Within r2SCAN, tetragonal MnSnO₄ (space group I4₁md) is found to have an average volume per atom of 10.7 Å^3/atom. orthorhombic Sr₃In₂P₄ (space group Pnnm) (temperature: 600, bands: hse06, carriers: electrons, doping: 19) was studied in AMSET without the carriers' screening of phonons (r²SCAN's bands fitted to HSE06's, with spin-orbit coupling), where its AMSET-predicted Seebeck coefficient α at 600 K for 10¹⁹ cm⁻³ electron doping equals -231 μV/K, its AMSET-calculated power factor (PF) at 600 K, maximised over electron concentration equals 9.3 μW/(cm K²), its peak n-type thermoelectric power factor S²σ at 600 K along the most favorable axis, from AMSET equals 27.9 μW/(cm K²), its n-type power factor anisotropy at 600 K (AMSET, best-axis peak over worst-axis value at the same doping) equals 71.0 and its maximum figure of merit zT under electron doping at 600 K using an assumed lattice thermal conductivity equals 0.29. orthorhombic MnFeP (space group Pnma) was studied in r2SCAN, where its maximum on-site magnetic moment equals 3.34 Bohr magnetons, its μ_0M_s equals 1.34 T, its absolute DOS spin polarization at EF equals 15 % and its lowest energy among non-FM spin configurations, referenced to FM equals 14 meV per magnetic atom. Experimentally, it has an ordered moment of 2.6 μB (for Mn). Within r2SCAN, hexagonal ScMnGe (space group P6̄2m) is found to have a bulk elastic modulus of 92 GPa. Within r²SCAN+rVV10, cubic ordered Hg₀.₇₅Cd₀.₂₅Te (space group P4̄3m) is found to have a width of the energy window where the principal components of Re ε differ in sign of 0.00 eV, a C* (CIE L*C*h) of 9, a CIE L* of 68, an a* (CIE 1976 L*a*b*) of 1, a color coordinate b* of 8.6 and a solar absorptivity of a planar surface of 66 %. Within r²SCAN+rVV10, Ca3Au (space group Pnma) is found to have a ΔHf of -0.47 eV atom⁻¹. Within HSE06, rhombohedral ordered In₀.₅Al₀.₅BO₃ (space group R3̄) is found to have a lowest Γ-point optical vibrational wavenumber of 199 cm^-1 and a highest Γ-point phonon frequency without LO–TO splitting of 1277 cm^-1. Within r2SCAN, L12 zirconium trialuminide is found to have a ΔHf of -0.50 eV atom⁻¹. Experimentally, ZrAl3 (I4/mmm) has a formation enthalpy of -206 kJ/mol, or -0.535 eV per atom (at 298 K, by solution calorimetry). Within r2SCAN, a (0001)-oriented rhombohedral Mg₃Rh₄Sb surface (space group R3̄m) is found to have a surface energy of 1.80 J/m². rhombohedral Ir₃S₈ (space group R3̄) was studied in r²SCAN+rVV10, where its ΔHf equals -0.46 eV atom⁻¹. Within r2SCAN, the (20-21) surface of CaCdSn (space group P-62m) is found to have a surface energy of 0.76 J/m². Within Boltzmann equation in r²SCAN, orthorhombic cesium metazirconate (space group Cmcm) is found to have a Wigner coherence term as a fraction of the total lattice thermal conductivity at 300 K (r2SCAN, Boltzmann transport) of 12.84 %, a lattice thermal conductivity anisotropy ratio κ_max/κ_min at 300 K (BTE, r2SCAN) of 4.54, a smallest principal value of the lattice thermal conductivity tensor at 300 K from the Boltzmann transport equation with r²SCAN of 0.74 W m-1 K-1, a mean relative phonon linewidth at 300 K (BTE, r2SCAN) of 4.85 % and an orientationally averaged κ_lat at 300 K from r2SCAN of 1.69 W m-1 K-1. Within rev-vdW-DF2, HoO(NO3) (space group Aem2) is found to have an average volume per atom of 12.3 Å^3/atom. Within r2SCAN, orthorhombic Ca₅Al₂ (space group Ibam) is found to have an average volume per atom of 32.0 Å^3/atom. Within r2SCAN, cubic Ni₂₁Ga₂B₆ (space group Fm3̄m) (remark: the magnetic order is undecided) is found to have a net magnetization of 0.07 μB/atom. LiSc2O3 (space group Immm) was studied in r2SCAN, where its density ρ equals 3.91 g/cm³, its formation energy with respect to competing phases equals 37 meV/atom, its cohesive energy per atom equals 6.23 eV atom⁻¹ and its DOS at the Fermi level equals 0.25 per eV per atom. Within PBEsol, a (201)-oriented orthorhombic HfTa₃C₄ surface (space group Cmmm) is found to have a surface energy of 1.91 J/m². Within r²SCAN+rVV10, hexagonal NaCd₂ (space group P6/mmm) is found to have a bulk elastic modulus of 34 GPa. Within HSE06, NaSn3SbTe5 (space group R3m) is found to have a net magnetization of 0.00 μB/atom. Within G₀W₀@r²SCAN, calcite-type ScBO3 (space group R-3c) is found to have a G0W0 Fermi surface complexity factor for holes of 9.4, a G0W0 hole effective mass along the lightest direction of 2.34 mₑ, a G₀W₀ quasiparticle hole mass in the direction of largest mass of 6.50 mₑ, an assured hole complexity factor (G0W0) of 2.3 and an assured G0W0 hole DOS effective mass of 4.56 mₑ. Within r2SCAN, G-phase Ta₆Fe₁₆Si₇ (remark: the magnetic order is undecided) is found to have a maximum on-site magnetic moment of 2.21 Bohr magnetons, a μ_0M_s of 0.89 T and an absolute DOS spin polarization at EF of 37 %. Zn5TeSe4 (space group I-4m2) was studied in AMSET without the carriers' screening of phonons (r²SCAN's bands fitted to HSE06's, with spin-orbit coupling), where its hole mobility at 900 K (AMSET) equals 7 cm² V⁻¹ s⁻¹, its p-type PF_max (AMSET, 900 K) equals 16.0 μW/(cm K²), its S (AMSET, p = 10¹⁹ cm⁻³, T = 900 K) equals 468 μV/K, its peak p-type ZT at 900 K with an assumed lattice thermal conductivity equals 0.70, its hole mobility μh at 900 K along the second-highest-mobility axis (AMSET) equals 11 cm² V⁻¹ s⁻¹ and its polar optical phonon scattering rate of holes in the pure crystal at 900 K equals 242.3 per ps. tetragonal Ti₂ZnAl (space group P4/mmm) was studied in r2SCAN, where its average volume per atom equals 15.8 Å^3/atom. Within r2SCAN, benitoite-type BaSi₄O₉ is found to have a density ρ of 3.80 g/cm³, a formation energy with respect to competing phases of 9 meV/atom and a cohesive energy per atom of 6.41 eV atom⁻¹. Within r2SCAN, orthorhombic TiRh₂ (space group Pnma) is found to have a density ρ of 9.86 g/cm³, a formation energy with respect to competing phases of -3 meV/atom, a cohesive energy per atom of 5.97 eV atom⁻¹ and a DOS at the Fermi level of 0.46 per eV per atom. Within r2SCAN, tetragonal ScHfRh₂ (space group I4/mmm) is found to have a ΔHf of -0.99 eV atom⁻¹. a (101̄)-oriented monoclinic Ag₂Te₂S surface (space group C2/m) was studied in r²SCAN+rVV10 (remark: perhaps lowered by a distortion), where its surface energy equals 0.32 J/m². Within Boltzmann equation in the hybrid HSE06, BeAl2SiN4 (space group I-42m) is found to have a κC/(κP + κC) at 300 K (phonon BTE, HSE06) of 0.24 %, a ratio of κL along the most conductive direction to that along the least conductive at 300 K (Boltzmann transport, HSE06) of 1.18, a lowest directional lattice thermal conductivity at 300 K from the Boltzmann transport equation with HSE06 of 107.67 W m-1 K-1, a mean ratio of phonon linewidth to phonon frequency at 300 K from the Boltzmann equation with HSE06 force constants of 0.24 %, an average lattice thermal conductivity at 300 K from the Boltzmann transport equation (HSE06) of 113.99 W m-1 K-1 and a directionally averaged HSE06 κL at 300 K with 20 nm grains of 20.5 W m-1 K-1. Within r²SCAN+D4, rhombohedral Sb₄S₃ (space group R3̄m) is found to have a density ρ of 5.19 g/cm³, a formation energy with respect to competing phases of 78 meV/atom and a DOS at the Fermi level of 0.03 per eV per atom. monoclinic Bi₅Zr₂O₁₂ (space group C2/m) was studied in Meep, on r²SCAN, where its wire-grid polarisation extinction ratio for 365 nm light equals 4.3 dB and its WGP transmittance at 365 nm equals 88 %. a (112̄0)-oriented rhombohedral Ca₄CdS₅ surface (space group R3m) was studied in r2SCAN, where its ionization potential equals 5.23 eV. Within r2SCAN, trigonal Sc₃Ir₂Cu (space group P3̄m1) is found to have an intermediate-to-maximum principal plasma frequency ratio of 0.95, a solar absorptivity of a planar surface of 42 %, a visible light transmittance of a film 10 nm thick of 36 %, a −ε′/ε″ (633 nm) of 0.47, a R(633 nm) of 58 % and a ΔR between polarizations at 633 nm of 1 points.